triclinic SrNd2Ga2O7 (P1), (31-1) facet
functional: DFT (r2SCAN)
surface energy: 1.35 J m-2

CaAlB3O7 (Cmme)
functional: DD-r2SCANH
calculated energy band gap: 9.08 eV

Be2AlSbTe2 (Imm2)
functional: r2SCAN+rVV10
mass per unit volume: 4.74 g/cc
signed distance to the hull of all other phases (positive above): 52 meV per atom
cohesive energy per atom: 3.55 eV per atom

Co4Sc3Cr2V3O16 (P1)
functional: hybrid DFT (HSE06)
calculated minimum vertical gap between the valence and conduction bands: 2.90 eV

hexagonal distrontium germanide (P-62m), (10-11) facet
functional: DFT (r2SCAN)
surface energy: 0.64 J m-2

monoclinic KRhP2O7 (P21/c)
functional: r2SCAN+rVV10
volume: 12.8 A^3/atom

monoclinic Hf8N (P2/m), (001) facet
functional: DFT (r2SCAN)
vacuum work function: 4.49 eV

monoclinic TlGa(SO4)2F2 (P21/c)
functional: r2SCAN+rVV10
electron density-of-states effective mass: 1.07 m_0
hole density-of-states effective mass: 3.24 m_0
closest approach in energy of the next band to the lowest conduction band in the vicinity of the CBM: 0.44 eV
effective electron mass m_n* in the direction of lowest mass: 1.03 m_0
maximum directional electron effective mass: 1.23 m_0
splitting between the spin-up and spin-down conduction band minima: 0.00 eV

triclinic ZnGa3ON3 (P1), neutral V_Zn
functional: DFT (r2SCAN)
vacancy-induced change in total magnetic moment: 0.00 μ_B

tetragonal BaMgC (P4/nmm)
functional: DFT (r2SCAN)
volume: 25.5 A^3/atom

trigonal KCuMgTe2 (P3m1), H_i
functional: r2SCAN, against HSE06's band edges
position of the defect's donor level below E_CBM: 1.59 eV
acceptor level above the VBM: 0.32 eV
ionization energy of the deepest defect level, measured from the nearer band edge: 0.32 eV
ΔE_form(H_i, q = +1) at the VBM: 1.31 eV

NaBi3O8 (C2/m)
functional: r2SCAN+rVV10
bulk modulus: 106 GPa

GeSi35C36 (P3m1)
functional: DFT (r2SCAN)
Young's modulus: 462 GPa

monoclinic AlNbTe2I5 (C2/m)
functional: r2SCAN+rVV10
bulk modulus: 13 GPa

triclinic dipotassium dimolybdate (P-1)
functional: DFT (r2SCAN)
volume: 16.0 A^3/atom
experiment: volume = 15.79 Å³/atom (diffraction)

tetragonal La6Cu5Sb8 (I-4)
functional: DFT-PBEsol
bulk modulus: 76 GPa